rhombohedral ZnSnO3 (zinc tin oxide) (No. 155), substitutional Mg impurity at the Zn site, 1 in every 8 substituted / r²SCAN / lattice constant a: 5.270 Å / lattice constant c: 14.23 Å / mean distance from the doped site to its 6 nearest neighbours: 2.115 Å / change in volume per atom: -0.160 %
trigonal In2AlAs2Sb (No. 156), ε_biaxial = -1.6%, strain plane (0001) in the ordered-cell basis / GGA-PBEsol / lattice constant a: 4.240 Å / lattice constant c: 10.70 Å
FeNiS2 (iron nickel sulfide), two-dimensional (2D) nanosheet / GGA-PBE / lattice constant a: 3.673 Å / mean distance to the nearest neighbour: 2.207 Å / height between the outermost atoms: 2.450 Å / mean distance from Fe to its 4 nearest neighbours: 2.207 Å / mean distance from Ni to its 4 nearest neighbours: 2.207 Å
orthorhombic ordered TiW0.5Mo0.5Si2 (No. 25), substitutional Zr impurity at the Ti site (next to 4 Mo, 6 Si and 2 Ti), 1 in every 8 substituted / GGA-PBEsol / lattice constant a: 3.064 Å / lattice constant b: 8.032 Å / lattice constant c: 4.726 Å / mean distance from the doped site to its 12 nearest neighbours: 2.815 Å / change in volume per atom: 1.519 %
hexagonal WTiTe4 (tungsten titanium telluride) (No. 187), substitutional Br impurity at the Te site (next to 3 W), 1 in every 16 substituted / rev-vdW-DF2 / lattice constant a: 3.603 Å / lattice constant c: 13.79 Å / mean distance from the doped site to its 3 nearest neighbours: 2.634 Å / change in volume per atom: -1.184 %
rhombohedral W2Si3C5 (No. 160), substitutional B impurity at the Si site (site 2 of 3), 1 in every 12 substituted / GGA-PBEsol / lattice constant a: 3.078 Å / lattice constant c: 40.37 Å / mean distance from the doped site to its 4 nearest neighbours: 1.737 Å / change in volume per atom: -1.662 %
Ruddlesden-Popper Ba2PbO4 (I4/mmm) / GGA-PBEsol / lattice constant a: 4.311 Å / lattice constant c: 13.21 Å / density: 7.383 g/cm³ / mean distance to the nearest neighbour: 2.267 Å / shortest distance between two atoms: 2.153 Å [measured: a = 4.305, c = 13.273 Å, density 7.34 g/cm³ (tetragonal)]
rhombohedral MnB2VO6 (No. 148), substitutional Sb impurity at the vanadium site, 1 in every 4 substituted / GGA-PBE / lattice constant a: 4.718 Å / lattice constant c: 15.07 Å / mean distance from the doped site to its 6 nearest neighbours: 2.018 Å / change in volume per atom: 4.012 %
trigonal TiMo2NbS8 (titanium molybdenum niobium sulfide) (No. 156), substitutional Sb impurity at the Mo site (site 2 of 2), 1 in every 6 substituted / PBE+D3(BJ) / lattice constant a: 3.272 Å / lattice constant c: 23.73 Å / mean distance from the doped site to its 6 nearest neighbours: 2.610 Å / change in volume per atom: 2.910 %
ordered GeS0.5Se0.5, two-dimensional (2D) nanosheet / GGA-PBEsol / lattice constant a: 3.844 Å / lattice constant b: 4.060 Å / height between the outermost atoms: 2.477 Å
monoclinic Si4GeC (No. 6), substitutional Sb impurity at the Si site (site 7 of 8), 1 in every 24 substituted / GGA-PBEsol / lattice constant a: 7.516 Å / lattice constant b: 3.171 Å / lattice constant c: 8.551 Å / mean distance from the doped site to its nearest neighbour: 2.250 Å / change in volume per atom: 1.173 %
orthorhombic CrCTe (No. 31) / GGA-PBE / lattice constant a: 3.392 Å / lattice constant b: 4.740 Å / lattice constant c: 5.795 Å
TiSiC2 (P3m1) / r²SCAN / lattice constant a: 3.194 Å / lattice constant c: 15.91 Å
tetragonal AgSbTe2 (No. 123) / r²SCAN / lattice constant a: 4.314 Å / lattice constant c: 6.053 Å / density: 7.146 g/cm³ / mean distance to the nearest neighbour: 3.027 Å / mean distance from Te to its 6 nearest neighbours: 3.043 Å [measured: a = 4.29, c = 6.067 Å (293 K, diffraction); AgSbTe2 (Fm-3m): density 7.12 g/cm³ (composition may be Ag19Sb29Te52)]
tetragonal ordered CuIn0.5Al0.5Se2 (No. 82) / GGA-PBEsol / lattice constant a: 5.663 Å / lattice constant c: 11.32 Å
ZrCuSiAs (P4/nmm), Hf substituting for Zr, 1 in 8 / GGA-PBE / lattice constant a: 3.672 Å / lattice constant c: 9.681 Å / mean distance from the doped site to its 8 nearest neighbours: 2.786 Å / change in volume per atom: -0.118 %
orthorhombic ordered Ta0.75Nb0.25N (No. 25), substitutional Mo impurity at the Ta site (site 2 of 3), 1 in every 12 substituted / GGA-PBE / lattice constant a: 2.948 Å / lattice constant b: 5.775 Å / lattice constant c: 5.111 Å / mean distance from the doped site to its 6 nearest neighbours: 2.230 Å / change in volume per atom: -0.468 %
tetragonal ordered Zr0.5Ti0.5O2 (No. 119) / GGA-PBE / lattice constant a: 3.912 Å / lattice constant c: 10.25 Å / density: 4.299 g/cm³ / mean distance to the nearest neighbour: 1.995 Å / shortest distance between two atoms: 1.982 Å [measured: Zr0.5Ti0.5O2 (orthorhombic, Pbcn): density 5.15 g/cm³ (theoretical density from unit cell)]
monoclinic ordered Sn0.5Ge0.5Sb2Te4 (No. 12) / rev-vdW-DF2 / lattice constant a: 27.51 Å / lattice constant b: 4.330 Å / lattice constant c: 7.516 Å / density: 6.331 g/cm³ / mean distance to the nearest neighbour: 3.032 Å / β of the conventional cell: 95.35 °
monoclinic InGa3Al3P7 (indium gallium aluminum phosphide) (No. 8) / GGA-PBEsol / lattice constant a: 12.92 Å / lattice constant b: 3.897 Å / lattice constant c: 11.71 Å / β of the conventional cell: 95.79 °
wurtzite ZnS, substitutional Se impurity at the S site, 1 in every 18 substituted / GGA-PBE / lattice constant a: 3.863 Å / lattice constant c: 6.334 Å / mean distance from the doped site to its 4 nearest neighbours: 2.455 Å / change in volume per atom: 0.878 %
ScTaO4 (I-4m2) / r²SCAN / lattice constant a: 3.933 Å / lattice constant c: 10.28 Å
monoclinic Hg2ZnTe3 (mercury zinc telluride) (No. 8), substitutional Cd impurity at the Zn site, 1 in every 5 substituted / LDA / lattice constant a: 7.739 Å / lattice constant b: 13.40 Å / lattice constant c: 4.450 Å / mean distance from the doped site to its 4 nearest neighbours: 2.768 Å / change in volume per atom: 1.349 %
rhombohedral ordered Sn0.5Ge0.125Si0.375 (No. 160), substitutional Sb impurity at the Si site (next to 3 Ge and 1 Si), +1% (0001) epitaxial strain, dopant fraction 1/12 / GGA-PBEsol / lattice constant a: 4.266 Å / lattice constant c: 42.16 Å / mean distance from the doped site to its 4 nearest neighbours: 2.712 Å / change in volume per atom: 0.272 %